At the PBEsol level, GeSi2C2Sn (space group P3m1) (+1.2% biaxial strain in the (0001) plane) shows a theoretical E_gap of 0.0 eV. According to AM05, Cr2CN (space group R-3m) (AFM stacking of FM (11-20) layers) has a theoretical E_gap of 0.0 eV. According to vdW-DF-C09, AlN (space group P-6m2) has a theoretical E_gap of 1.4 eV. As measured, AlN (hexagonal) has a band gap of 6.2 eV (300 K, direct). According to GW (G0W0 from PBE), In2GeSiO7 (space group Cm) has a theoretical E_gap of 4.4 eV. At the SCAN level, the yttrium platinum boride YPt3B (space group Pm-3m) (cell parameters taken from YRh3B) shows a theoretical E_gap of 0.0 eV. At the r2SCAN level, GaInPSb (space group Pmm2) (biaxial ε∥ = +1.6%, (010) plane) (remark: doubtful: so small a gap may close between the k-points) shows a theoretical E_gap of 0.0 eV. At the PBE0@PBE level, TaCl2I2 (space group Immm) (applied [010]–[100] shear of +6.75%) shows a theoretical E_gap of 2.6 eV. According to PBEsol, BaCaTiNbO6 (space group P4mm) (at 5 GPa) has a theoretical E_gap of 0.0 eV. At the B3LYP level, titania (space group P6_222) shows a theoretical E_gap of 5.2 eV. In the lab, TiO2 (TiO2(B)) shows a band gap of 3.0 eV (n-type). According to vdW-DF2, Mo2S3Te (space group P3m1) has a theoretical E_gap of 0.2 eV. At the r2SCAN+rVV10 level, WMo3Se8 (space group Pmm2) shows a theoretical E_gap of 1.0 eV. According to WC, GaAl3O6 (space group R32) has a theoretical E_gap of 4.8 eV. When GaAl3O6 (alloy, R-3c) is measured, the band gap is 7.88 eV (film, XPS energy-loss onset). According to HSE06@PBE, AlBaSiH (space group P3m1) (biaxial ε∥ = +0.5%, (0001) plane) has a theoretical E_gap of 1.1 eV. At the rev-vdW-DF2 level, the hafnium platinum selenide HfPtSe4 (space group P2/m) (under 6 GPa) shows a theoretical E_gap of 0.0 eV. At the LAK level, the titanium vanadium molybdenum nitride TiVMoN3 (space group P3m1) shows a theoretical E_gap of 0.0 eV. At the PBE+D3(BJ) level, 2H-niobium disulphide (space group P6_3/mmc) (under 6 GPa) shows a theoretical E_gap of 0.0 eV. As measured, NbS2 (2H, P63/mmc) at ambient pressure has a band gap of 0 eV (a metal, no gap).